Formula & Space group & lab value & Method & V/N [Å3/atom] \\
\hline
ThI3F & C2/m, #12 & - & r2SCAN+rVV10 & 33 \\
triclinic La$_2$TaSbO$_8$ & No. 2 & - & HSE06 & 14 \\
monoclinic HgAu$_2$SnSe$_4$ (mercury gold tin selenide) & No. 7 & - & r2SCAN+rVV10 & 27 \\
Cs3Co2O5 & Pm & - & r2SCAN+U & 21 \\
K2NaBP2 & C2/m & volume 27.16 Å³/atom (diffraction) & PBE & 28 \\
cubic CsSnBr3 & Pm-3m & - & r2SCAN+rVV10 & 38 \\
rhombohedral Ba$_2$LaSbO$_6$ & No. 148 & - & r2SCAN & 16 \\
cubic Fe-Ga-Sn compound Fe$_6$GaSn & No. 225 & - & r2SCAN & 13 \\
cubic Cs$_2$AgCoCl$_6$ (cesium silver cobalt chloride) & No. 225 & - & r2SCAN+rVV10 & 25 \\
trigonal NaBiHgF$_6$ (sodium bismuth mercury fluoride) & No. 143 & - & r2SCAN & 13 \\
orthorhombic Sr$_4$Mn$_4$O$_{11}$ (strontium manganese oxide) & No. 38 & - & r2SCAN & 12 \\
cubic silica & No. 214 & SiO2 (P3121): volume 12.58 Å³/atom (diffraction) & PBE & 27 \\
monoclinic LiV$_2$F$_7$ (lithium vanadium fluoride) & No. 15 & - & r2SCAN+U & 11 \\
Mn4FeSb5 & C2/m & - & r2SCAN & 21 \\
tetragonal BaTiFeAs$_2$ (barium titanium iron arsenide) & No. 119 & - & r2SCAN & 22 \\
Ce2Ta5O9 & P4/mmm & - & PBE & 13 \\
tetragonal Ba-Au-Al compound BaAu$_4$Al$_4$ & No. 87 & - & r2SCAN & 21 \\
CdZnSe2 & P-4m2 & - & r2SCAN & 26 \\
Al(CO3)(OH) & Cc & - & HSE06 & 11 \\
CaMoF5 & C2/c & - & PBE & 16 \\
LiCoSbO4 & P21/m & - & r2SCAN+U & 12 \\
trigonal Mg-Hf-W-Rh compound Mg$_2$Hf$_5$W$_5$Rh$_6$ & No. 164 & - & PBE & 17 \\
orthorhombic Gd-Pt-Cu-Zn compound GdPtCu$_2$Zn$_2$ & No. 44 & - & r2SCAN+rVV10 & 15 \\
perovskite LaErO$_3$ & - & volume 15.00 Å³/atom (diffraction) & PBE & 15 \\